* hexagonal Ge3Si3N8 (P-6), neutral silicon vacancy (VSi), 42-atom cell, from the pure elements: r²SCAN+D3(BJ)-ATM (remark: doubtful: it includes the strain energy of another functional's geometry) ΔE_f 12.20 eV
* CaCO (I4mm): PBE+D3 (remark: doubtful: it includes the strain energy of another functional's geometry) E_form -0.76 eV per atom
* rock-salt SiC (Fm-3m), N substituting for C, 1 in 27: GGA-PBE (remark: doubtful) mean density of states in a window of roughly ±0.4 eV centred on E_F 0.091 states/eV per atom
* trigonal magnesium mercury sulfide MgHg2S3 (11-20) surface (P3m1), 6.2 Å film: r²SCAN calculated VBM–CBM gap 1.77 eV
* monoclinic Co2Ni2GeSi3 (Pm): r²SCAN (remark: doubtful: it includes the strain energy of another functional's geometry) E_mix (ref. Ni4GeSi3 and Co4GeSi3, both Pm) -8.723 meV atom⁻¹
* MoB4 (Immm), (110) surface, 10.2 Å film: GGA-PBE E_surf 1.97 J m⁻²
* mawbyite (H2PbFe2As2O10): GGA-PBE (remark: not the ground state) largest atomic spin magnetic moment 3.803 μB
* monoclinic Co-Ag-Pd compound Co10AgPd3 (Pm): EAM (force field) cell volume per atom 12.6 Å3/atom
* ZnTe (zinc telluride), (110) face, 8.7 Å film: HSE06@PBE ionization energy 5.69 eV; vs expt.: ionisation energy = 5.75 eV ((110) face)
* Al4AsP3 (P-43m): MACE-MPA-0 (machine-learned potential) cell volume per atom 21.3 Å3/atom
* monoclinic scandium indium gallium nitride Sc3In2GaN6 (P2/m): r²SCAN (remark: doubtful) directionally averaged hole effective mass (harmonic mean) 0.564 m₀
* hexagonal Co-Ag compound CoAg (11-20) surface (P-6m2), 8.1 Å film: GGA-PBE mean density of states in a window of roughly ±0.2 eV centred on E_F 1.124 states/eV per atom, spin polarisation of the electronic states near the Fermi level -66.37 %, largest atomic spin magnetic moment 1.875 μB
* CrB-type NbB (Cmcm), (001) surface, 6.3 Å film: vdW-DF-C09 (remark: doubtful: it includes the strain energy of another functional's geometry) E_surf 3.86 J m⁻²
* orthorhombic W-Mo compound WMo (Imma): PET-OMat-S (machine-learned potential) E_form -0.01 eV per atom
* rhombohedral aluminum tungsten oxide Al6WO12 (R-3): GGA-PBEsol (remark: doubtful) directionally averaged hole effective mass (harmonic mean) 0.976 m₀
* rock-salt NaBr (Fm-3m), (110) surface, 10.6 Å film: GGA-PBE electron affinity χ 2.37 eV; vs expt.: NaBr (Fm-3m): electron affinity = 0.4 eV (experimental parameter quoted from the review by Poole et al.)